Task: estimate the revTPSS result for tetragonal BiOCl (P4/nmm) (remark: without LO-TO splitting).
Answer: top optical phonon 474 cm⁻¹

Task: estimate the B3LYP result for sodium bromate (P2_13).
Answer: volume 16 Å³ per atom
In the lab, it shows a volume of 15.09 Å³/atom (diffraction).